When CuPt-ordered InAlP<sub>2</sub> [R3m, rhombohedral] is calculated with PET-MAD-S 1.6 (machine-learned potential), the cell volume per atom is 23.0 Å³/atom.

When silicon dicarbide [P-3m1, trigonal] ((0001) biaxial strain, ε = -0.5%) is calculated with DFT (r2SCAN), the cell volume per atom is 9.1 Å³/atom.

We ran PBE+D3(BJ) on CsSnBr<sub>2</sub>I [Amm2, orthorhombic] (-2% strain applied along the [001] axis) and found that its cell volume per atom is 42.3 Å³/atom.

When PtAu [Pm, monoclinic] is calculated with PET-OMAD-S (machine-learned potential), the cell volume per atom is 15.9 Å³/atom.

We ran DFT (r2SCAN) on LuPdIn [P-62m] (+2% biaxial strain in the (0001) plane) and found that its cell volume per atom is 21.1 Å³/atom.

We ran SevenNet-l3i5 (machine-learned potential) on Ti<sub>3</sub>MoSi<sub>8</sub> [C222, orthorhombic] and found that its cell volume per atom is 14.1 Å³/atom.

We ran PET-MAD-S 1.6+D3(BJ) (machine-learned potential) on IrPS [Pmn2<sub>1</sub>, orthorhombic] and found that its cell volume per atom is 15.5 Å³/atom.

When B2NAs [P3m1] (at 2 GPa) is calculated with rev-vdW-DF2, the cell volume per atom is 10.6 Å³/atom.

When Zn2Cd3Sn3O8 [P4mm] is calculated with DFT-LDA, the cell volume per atom is 15.1 Å³/atom.

When WNi<sub>2</sub>Al [Fm-3m, cubic] is calculated with DFT (PBE), the cell volume per atom is 12.9 Å³/atom.

We ran DFT (PBEsol) on HfZr<sub>2</sub>Ti<sub>2</sub>N<sub>5</sub> [R-3m, rhombohedral] ((0001) biaxial strain, ε = -2.4%) and found that its cell volume per atom is 10.4 Å³/atom.

We ran PET-OMAD-S (machine-learned potential) on Pb<sub>4</sub>C<sub>3</sub>Ge [P-4m2, tetragonal] and found that its cell volume per atom is 21.2 Å³/atom.

We ran DFT (PBE) on NaLi<sub>2</sub> [Fd-3m, cubic] (pressure: 2.5 GPa) and found that its cell volume per atom is 22.7 Å³/atom.

We ran DFT (r2SCAN) on CuAu-type NiPt (ferromagnetic configuration) and found that its cell volume per atom is 13.1 Å³/atom.

In experiments on FePO4 (P3121), the volume is 13.66 Å³/atom (293 K, diffraction). We ran PET-OMat-S (machine-learned potential) on beta-quartz-type ferric phosphate (remark: not the ground state) and found that its cell volume per atom is 16.5 Å³/atom.

We ran DFT (PBE) on GeSi<sub>2</sub>O<sub>6</sub> [C222, orthorhombic] (pressure: 4 GPa) and found that its cell volume per atom is 14.4 Å³/atom.

We ran PET-OMAD-S (machine-learned potential) on AuBiS<sub>2</sub> [P3m1, trigonal] and found that its cell volume per atom is 26.2 Å³/atom.

We ran revTPSS on HfTiO4 [P-4m2] and found that its cell volume per atom is 10.4 Å³/atom.

When HfZrO4 [Pc] (-2.4% biaxial strain in the (001) plane) is calculated with CHGNet 0.3.0 (machine-learned potential), the cell volume per atom is 11.2 Å³/atom.

When SnGe<sub>3</sub>Te<sub>4</sub> [C2/m, monoclinic] (-3.6% strain applied along the [100] axis) is calculated with DFT-LDA, the cell volume per atom is 26.3 Å³/atom.

As measured, unstrained GdNi (Cmcm) has a volume of 20.66 Å³/atom (diffraction). We ran MACE-MPA-0 (machine-learned potential) on GdNi [Cmcm, orthorhombic] (-2.4% strain applied along the [001] axis) and found that its cell volume per atom is 20.7 Å³/atom.

We ran PET-OMat-S (machine-learned potential) on BiAlO<sub>3</sub> [R3m, rhombohedral] (pressure: 2.5 GPa) and found that its cell volume per atom is 11.3 Å³/atom.

When ThOs2B2 [Fddd] (+1.5% biaxial strain in the (010) plane) is calculated with DFT (r2SCAN), the cell volume per atom is 15.4 Å³/atom.

When Ge<sub>3</sub>Sn [P-3m1, trigonal] is calculated with DFT (PBEsol), the cell volume per atom is 25.7 Å³/atom.

We ran DFT (r2SCAN) on ZnAl<sub>7</sub> [P4/mmm, tetragonal] and found that its cell volume per atom is 15.8 Å³/atom.

When Ag2ClBr [P3m1] is calculated with DFT-LDA, the cell volume per atom is 25.4 Å³/atom.

We ran DFT-LDA on TlAsGe2N4 [I-4] and found that its cell volume per atom is 13.7 Å³/atom.

Experimentally, SbNbO4 (Pna21) has a volume of 13.47 Å³/atom (diffraction). We ran DFT (PBE) on SbNbO4 [Pnna] and found that its cell volume per atom is 14.2 Å³/atom.

We ran rVV10 on GeSb<sub>2</sub>SeTe<sub>3</sub> [R3m, rhombohedral] ((0001) biaxial strain, ε = -1%) and found that its cell volume per atom is 31.0 Å³/atom.

When BaSrTiPbO<sub>6</sub> [F-43m, cubic] is calculated with DFT (PBE), the cell volume per atom is 14.5 Å³/atom.

When Ni<sub>2</sub>STe [Cm, monoclinic] is calculated with optB88-vdW, the cell volume per atom is 17.9 Å³/atom.

When In<sub>4</sub>NAs<sub>3</sub> [R3m, rhombohedral] is calculated with GFN1-xTB (tight binding), the cell volume per atom is 24.6 Å³/atom.